Ti2Ga3 (P4/m): calculated and measured properties

### Volume
| source | value | notes |
|---|---|---|
| PBEsol | 15.19 Å³/atom | calculated |
| PBE | 15.86 Å³/atom | calculated |
| r2SCAN+rVV10 | 15.33 Å³/atom | calculated |
| PET-MAD-S 1.6 (machine-learned potential) | 15.54 Å³/atom | calculated |
| r2SCAN | 15.48 Å³/atom | calculated |
| PET-OMat-S (machine-learned potential) | 15.86 Å³/atom | calculated |
| expt. | 15.84 Å³/atom | diffraction |

### Lattice constant a
| source | value | notes |
|---|---|---|
| r2SCAN | 6.239 Å | calculated |
| PBEsol | 6.206 Å | calculated |
| expt. | 6.284 Å | Ti2Ga3 type (tP10), X-ray powder diffraction |

### Lattice constant c
| source | value | notes |
|---|---|---|
| PBEsol | 3.942 Å | calculated |
| r2SCAN | 3.978 Å | calculated |
| expt. | 4.01 Å | diffraction |